Computed values

Nb6VPt (space group I4/mmm); r²SCAN; E_f: -0.18 eV/atom
NiRe2O8 (space group P-3m1); HSE06 (remark: doubtful: it includes the strain energy of another functional's geometry); E_f: -1.48 eV/atom
Rb2PbO3 (space group Pnma); MACE-MPA-0+D3(BJ) (machine-learned potential); E_f: -1.43 eV/atom
MgPt3 (space group Cmmm); PET-OMat-S (machine-learned potential); E_f: -0.54 eV/atom; vs experiment: MgPt3 (Pm-3m): formation enthalpy = -178 kJ/mol (powder, 298 K, solution calorimetry in tin)
Pt4Ni5PdCu2 (space group I4mm); PBEsol; E_f: -0.04 eV/atom
Ta2Mn (space group I4/mmm); HSE06 (remark: doubtful: it includes the strain energy of another functional's geometry); E_f: 0.25 eV/atom
InGa5N3PAs2 (space group Cm); MS-B86bl (remark: doubtful: it includes the strain energy of another functional's geometry); E_f: 0.07 eV/atom
Y3PtIn5 (space group P-62m); PET-OMat-S (machine-learned potential); E_f: -0.65 eV/atom
LiCrGe2O6 (space group C2/c); HSE06; E_f: -1.96 eV/atom
Ta4Mo3WN4 (space group I4mm); PET-OMat-S (machine-learned potential); E_f: -0.77 eV/atom
Ir8SiGe3 (space group Pm); HSE06; E_f: -0.33 eV/atom
Ag2Cd4InGaSe8 (space group Amm2); HSE06; E_f: -0.66 eV/atom
TiRu3Al2 (space group P-3m1); MS0 (remark: doubtful: it includes the strain energy of another functional's geometry); E_f: -0.85 eV/atom
ScVO4 (scandium vanadate) (space group P2/c); r²SCAN; E_f: -3.09 eV/atom
SnGe4 (space group I4_1/a); PBEsol; E_f: 0.02 eV/atom
Nb2Rh (space group I4/mcm); r2SCAN-L (remark: doubtful: it includes the strain energy of another functional's geometry); E_f: -0.24 eV/atom